First-principles data

* Li7Zn (P-6m2, No. 187): DFT-PBEsol density 1.346 g/cm³, mean distance to the nearest neighbour 2.850 Å, lattice constant a 5.812 Å, lattice constant c 4.806 Å, mean distance from Li to its 12 nearest neighbours 2.922 Å, mean distance from Zn to its 12 nearest neighbours 2.898 Å
* NaLaO2 (R-3m, No. 166): DFT-PBEsol density 5.065 g/cm³, mean distance to the nearest neighbour 2.472 Å, lattice constant a 3.645 Å, lattice constant c 16.57 Å, mean distance from the Na site to its 6 nearest neighbours 2.622 Å
* antifluorite Li2Te (Fm-3m): DFT-PBEsol density 3.506 g/cm³, mean distance to the nearest neighbour 2.792 Å, lattice constant a 6.448 Å, mean distance from the Te site to its 8 nearest neighbours 2.792 Å [experiment: density = 3.39 g/cm³ (fluorite, X-ray), a = 6.51 Å (cF12)]
* ordered Zr0.75Ti0.25C (Pm-3m, No. 221): DFT-PBEsol density 6.331 g/cm³, mean distance to the nearest neighbour 2.297 Å, lattice constant a 4.594 Å, mean distance from Zr to its 6 nearest neighbours 2.297 Å, mean distance from Ti to its 6 nearest neighbours 2.297 Å
* BaCu2Se2 (I4/mmm, No. 139): DFT-r2SCAN density 6.519 g/cm³, mean distance to the nearest neighbour 2.680 Å, lattice constant a 4.040 Å, lattice constant c 13.18 Å, mean distance from the Se site to its 4 nearest neighbours 2.503 Å [experiment: a = 4.04 Å]
* TaAu3 (Fm-3m, No. 225): DFT-PBEsol density 18.92 g/cm³, mean distance to the nearest neighbour 2.802 Å, lattice constant a 6.471 Å, mean distance from Ta to its 8 nearest neighbours 2.802 Å, mean distance from Au to its 8 nearest neighbours 2.802 Å
* ordered In0.5Ga0.5N (R3m, No. 160): DFT-PBEsol density 6.582 g/cm³, mean distance to the nearest neighbour 1.992 Å, lattice constant a 3.350 Å, lattice constant c 16.55 Å, mean distance from the Ga site to its 4 nearest neighbours 1.998 Å
* SrMg2Sb2 (P-3m1): DFT-PBEsol density 4.246 g/cm³, mean distance to the nearest neighbour 2.962 Å, lattice constant a 4.701 Å, lattice constant c 7.759 Å, mean distance from the Sr site to its 6 nearest neighbours 3.354 Å [experiment: density = 4.2 g/cm³ (Al2CaSi2 type, X-ray density), a = 4.7, c = 7.83 Å (Al2CaSi2 type, X-ray diffraction)]
* α-quartz SiO2: DFT-PBEsol density 2.588 g/cm³, mean distance to the nearest neighbour 1.630 Å, lattice constant a 4.950 Å, lattice constant c 5.451 Å, shortest distance from Si to another atom 1.630 Å [experiment: density = 2.65 g/cm³ (β-quartz (low-temperature, trigonal), 298 K), a = 4.9, c = 5.39 Å (α quartz, 298 K)]
* YAgSn (P63mc, No. 186): DFT-PBEsol density 7.617 g/cm³, mean distance to the nearest neighbour 2.858 Å, lattice constant a 4.666 Å, lattice constant c 7.296 Å, mean distance from the Ag site to its 7 nearest neighbours 2.912 Å [experiment: a = 4.683, c = 7.372 Å (polycrystal, X-ray diffraction)]
* RuCu2Al (Fm-3m, No. 225): DFT-r2SCAN density 8.373 g/cm³, mean distance to the nearest neighbour 2.542 Å, lattice constant a 5.871 Å, mean distance from the Ru site to its 8 nearest neighbours 2.542 Å
* MgHgO2 (P-4m2): DFT-PBEsol density 7.372 g/cm³, mean distance to the nearest neighbour 2.050 Å, lattice constant a 3.406 Å, lattice constant c 4.988 Å, mean distance from the Hg site to its 4 nearest neighbours 2.258 Å
* ZrAl2 (P6/mmm, No. 191): DFT-r2SCAN density 4.481 g/cm³, mean distance to the nearest neighbour 2.696 Å, lattice constant a 4.402 Å, lattice constant c 3.206 Å, mean distance from the Al site to its 3 nearest neighbours 2.541 Å [experiment: ZrAl2 (P63/mmc): density = 4.561 g/cm³ (X-ray density)]
* Sc2BAlN4 (R3m, No. 160): DFT-PBEsol density 4.239 g/cm³, mean distance to the nearest neighbour 2.051 Å, lattice constant a 2.951 Å, lattice constant c 28.63 Å, mean distance from the B site to its 6 nearest neighbours 1.959 Å
* InBN2 (P-4m2, No. 115): DFT-PBEsol density 6.435 g/cm³, mean distance to the nearest neighbour 1.776 Å, lattice constant a 2.919 Å, lattice constant c 4.653 Å, mean distance from the B site to its 4 nearest neighbours 1.664 Å
* ZrNb2C (P63/mmc): DFT-PBEsol density 7.515 g/cm³, mean distance to the nearest neighbour 2.408 Å, lattice constant a 3.106 Å, lattice constant c 15.29 Å, mean distance from the Zr site to its 12 nearest neighbours 3.128 Å